Calculated properties

According to PET-MAD-S 1.6 (machine-learned potential), ordered Sc₀.₅In₀.₂₅Al₀.₂₅N in R3m has a bulk modulus K of 214 GPa.
At the GW (G0W0 from PBE) level, NaCl-type sodium bromide shows a theoretical minimum direct energy gap of 6.579 eV. When NaBr (Fm-3m) is measured, the band gap is 7.1 eV.
According to PBEsol, ordered In₀.₅Al₀.₅N in R3m has a V/N of 12.9 A^3/atom.
According to PBEsol, WC-type NbN in P-6m2 (-1% biaxial strain in the (11-20) plane) (remark: without LO-TO splitting) has a highest-frequency Γ mode without LO–TO splitting of 570 cm-1.
According to PBE, rock salt strontium sulfide (under 4 GPa) (remark: without LO-TO splitting) has a highest-frequency Γ mode without LO–TO splitting of 201 cm-1. Experiment gives SrS (NaCl type, Fm-3m) at ambient pressure a zone-centre TO phonon of 194 cm⁻¹.
At the LDA level, Mg2TiSiO6 in R3 (remark: doubtful) shows an electron effective mass m* of 2.15 mₑ.
At the PBEsol level, rhombohedral AgBiSe2 in R-3m shows a Hill shear modulus of 22.31 GPa, an aggregate Young's modulus Y (VRH) of 60.45 GPa, a C11 of 106.7 GPa, a C12 of 53.46 GPa, a C13 of 56.61 GPa and a C33 of 81.52 GPa.
At the GFN1-xTB (tight binding) level, wurtzite gallium nitride shows a V/N of 13.0 A^3/atom. When GaN (P63mc) is measured, the volume is 11.52 Å³/atom (diffraction).